First-principles data

Calculations on SSeW (space group P-3m1, #164) (uniaxially strained by -1.2% along [1-100]) with PET-MAD-S 1.6+D3(BJ) (machine-learned potential) (remark: without LO-TO splitting) yield a highest zone-center phonon of 419 cm-1. When SSeW (P3m1) is measured, the highest zone-centre phonon is 422 cm⁻¹ (film, 1 layer, 10 K, Raman). With r²SCAN, we obtain for Mn2O4Se (space group Fddd, #70) a calculated gap between filled and empty bands at the mesh's k-points, which can be wider than the band gap (0 if under 0.1 eV) of 0.75 eV. With PBE, we obtain for Co3Fe2MnNi6 (space group Pmm2, #25) a density of states within about 0.4 eV of the Fermi level of 0.914 states/eV per atom, a spin polarisation near the Fermi level of -24.83 % and a largest spin moment on one atom of 2.973 μB. Calculations on an isolated sheet of zirconium(IV) telluride (ZrTe2) (biaxial strain ε∥ = +1.5%) with PBE (remark: without LO-TO splitting) yield a highest zone-center phonon of 205 cm-1. With PBEsol, we obtain for Sn2FeNbO6 (space group P4/mmm) a magnetic moment of 0.33 μB/atom. With PBE+D3(BJ), we obtain for ordered W0.5Mo0.5O2 (space group Cm, #8) (at p = 4.5 GPa) (remark: without LO-TO splitting) a highest zone-center phonon of 727 cm-1. Calculations on Ir2GeSi (space group P21/m) with PBEsol yield a mean distance from the Ir site to its 10 nearest neighbours of 2.678 Å. Calculations on GeIrRuSi (space group Pmn2_1, #31) with LDA (remark: doubtful: it includes the strain energy of another functional's geometry) yield a formation energy of -0.49 eV/atom.